Benchmark for C6H20FeN14O8 (P-1)

Volume. Calculations give 9.06 Å³/atom with r2SCAN+rVV10. In the lab it is 9.62 Å³/atom (120 K, diffraction).